crystal  space group  system  method  V/N [A^3/atom]  measured
Cd2Zn3S3Se2  R3m  +1.6% uniaxial strain along [0001]  PBEsol  22.8  -
orthorhombic GeSe  -  uniaxially strained by +0.75% along [010]  rev-vdW-DF2  23.6  unstrained GeSe (Pnma): volume 22.57 Å³/atom (diffraction)